Simulation summary

According to rigid-ion Morse (force field), gadolinium scandate (Pnma) (-3% [001] uniaxial strain) has a ΔE vs. the undeformed cell of 7.102 meV/atom and an axial stress under uniaxial loading (tensile positive) of -5.850 GPa. According to HSE, CaYNO (P4/mmm) has a calculated bandgap of 1.76 eV. According to HSE, CsKO2Pd (C2/m) has an atomic volume of 19.1 Å³/atom. When CClN (Pmmn) is measured, the highest zone-centre phonon is 2210 cm⁻¹ (polycrystal, 78 K, Raman). According to PET-OMAD-S+D3(BJ) (machine-learned potential), CClN (Pmmn) (remark: without LO-TO splitting) has a maximum zone-center phonon frequency (no LO-TO splitting) of 2219 cm-1. According to optPBE-vdW, Mg2ZrS2O2 (Cm) has an orientationally averaged effective hole mass (harmonic average) of 0.709 m0 and a ΔH_mix relative to Mg2ZrO4 (C2/m) and Mg2ZrS4 (C2/m) of 76.86 meV/atom. At the v2-sregTM level, AlPdRh2 (P4/mmm) shows a calculated bandgap of 0.00 eV. According to DFT-LDA, half-Heusler HfIrSb (F-43m) has a conduction-band effective mass of 0.22 m0. According to r²SCAN, O3S3W2 (C2/m) has a ΔH_f of -1.21 eV/atom.